Crystal & Symmetry & Case & Theory & Remark & Result & experiment \\
\hline
MoHfSi$_{4}$ & F222 & - & rev-vdW-DF2 & doubtful: it includes the strain energy of another functional's geometry & formation energy per atom -0.41 eV per atom & - \\
SnCdMgGeO$_{6}$ & R3 & - & RPBE & - & direction-averaged hole mass m$_{h}$ (harmonic mean) 2.043 m_e & - \\
CaF2-type NiSi$_{2}$ & - & under uniaxial strain of -1.6% in the [001] direction & GFN1-xTB (tight binding) & - & lowest Γ-point phonon frequency excluding acoustic modes (imaginary reported as negative) 170.9 1/cm & - \\
rock salt YAs & Fm$\bar{3}$m & - & r2SCAN meta-GGA & - & cell volume per atom 24.7 Å³ per atom & volume = 24.21 Å³/atom (diffraction) \\